Simulation summary

We ran DFT-PBE on palladium (space group Fm-3m, cubic) and found that its cell volume per atom is 15.4 Å³ per atom. As measured, it has a volume of 14.71 Å³/atom (diffraction).

We ran EAM (force field) on W5Re2 (space group C2/m, monoclinic) and found that its cell volume per atom is 15.0 Å³ per atom.

We ran DFT-PBEsol on iridium sesquiselenide (space group Pbcn, orthorhombic) and found that its cell volume per atom is 18.0 Å³ per atom.

We ran SevenNet-0+D3(BJ) (machine-learned potential) on CdI2O6 (space group P212121) and found that its cell volume per atom is 15.5 Å³ per atom. Experiment gives it a volume of 15.86 Å³/atom (diffraction).